1. Sn3MgPb2Se6 in #12: DFT-r2SCAN mean atomic volume 27.4 Å³/atom
2. NiPt2W in #119: DFT (LDA) mean atomic volume 13.7 Å³/atom
3. Zn3Cd2STe4 in #160: DFT-PBEsol mean atomic volume 28.5 Å³/atom
4. BiIn4CaSb in #8: DFT-PBEsol mean atomic volume 26.7 Å³/atom
5. AlIn4AgSe8 in #111: SevenNet-l3i5 (machine-learned potential) mean atomic volume 29.4 Å³/atom
6. PtBa4 in #10: GAM mean atomic volume 56.6 Å³/atom
7. Hg2CdMgSe4 in #121, -0.8% uniaxial strain along [100]: PET-OMAD-S+D3(BJ) (machine-learned potential) mean atomic volume 27.0 Å³/atom
8. SnO in #186: DFT (LDA) mean atomic volume 17.7 Å³/atom [observed: SnO (P4/nmm): volume 17.48 Å³/atom (diffraction)]
9. YAcRb2Se4 in #10: SevenNet-l3i5 (machine-learned potential) mean atomic volume 34.3 Å³/atom
10. Al2InY4N7 in #160: DFT-r2SCAN mean atomic volume 12.5 Å³/atom
11. VBiPbO5 in #2, -1% uniaxial strain along [001]: PET-OMAD-S (machine-learned potential) mean atomic volume 15.5 Å³/atom
12. ordered Sn0.25Si0.75 in #59: B1WC mean atomic volume 22.9 Å³/atom
13. orthorhombic Cu2GeSe3 in Imm2: rev-vdW-DF2 mean atomic volume 22.5 Å³/atom [observed: Cu2GeSe3 (Cc): volume 21.48 Å³/atom (293 K, diffraction)]
14. ZrSiC2 in #160: DFT-r2SCAN mean atomic volume 13.4 Å³/atom
15. OsBeSi in #107: DFT-r2SCAN mean atomic volume 11.3 Å³/atom
16. K3ClBr2 in #164, at 1 GPa: PET-MAD-S 1.6 (machine-learned potential) mean atomic volume 32.5 Å³/atom
17. In5GaP6 in P3m1: GFN1-xTB (tight binding) mean atomic volume 25.8 Å³/atom
18. SrMgAg5 in I-4m2: DFT-r2SCAN mean atomic volume 20.7 Å³/atom
19. CoCs2S2F in #164, +2.25% uniaxial strain along [0001]: PET-OMAD-S (machine-learned potential) mean atomic volume 21.3 Å³/atom
20. ordered Ge1.5Si1.5C in #8: BLYP mean atomic volume 16.9 Å³/atom
21. SnBaSSe in #25: DFT-HSE06 mean atomic volume 31.9 Å³/atom
22. ScCu2Sn3 in P6/mmm: DFT-PBEsol mean atomic volume 21.3 Å³/atom
23. InAl3P3As in Amm2, at 0.5 GPa: DFT-r2SCAN mean atomic volume 22.1 Å³/atom
24. Sn5S2Se2Te in R3m: DFT-r2SCAN mean atomic volume 27.7 Å³/atom